[PET-OMat-S (machine-learned potential)] YSc2InN4 [I-4m2], neutral N vacancy (next to 1 In, 3 Sc and 2 Y), 32-atom cell, from the pure elements: formation energy = 2.73 eV
[HSE06@PBE] MgHgZn3S5 [Cm], neutral S vacancy (next to 4 Zn), 30-atom cell: computed widest gap near the Fermi level = 2.110 eV, computed gap between filled and empty levels = 2.110 eV
[PET-OMat-S (machine-learned potential)] Ta2NbGe4Si2(001) [C222], 6.7 Å film: surface energy = 1.44 J/m²
[MACE-MPA-0+D3(BJ) (machine-learned potential)] 2H-tin disulfide, nanosheet, 1 layer: formation energy = -0.46 eV per atom
[optB88-vdW] Pt3S2Se4 [P-3m1], neutral Se vacancy (site 1 of 2), 36-atom cell (remark: doubtful: the average over energy may be far from the value at the Fermi level itself, and can even change the other way): density of states within about 0.4 eV of the Fermi level = 0.238 states/eV per atom
[DFT (PBE)] Al2O3 (alumina) [R3m]: volume = 9.4 Å³ per atom [lab value: Al2O3 (R-3c): volume = 8.48 Å³/atom (diffraction)]
[DFT (PBEsol)] K2NaTaNb2O9 [Pm] (remark: doubtful): hole mass (harmonic mean over directions) = 1.522 m_e
[DFT-LDA] Co2Cu2In3Al3 [Pm]: density of states within about 0.4 eV of the Fermi level = 0.380 states/eV per atom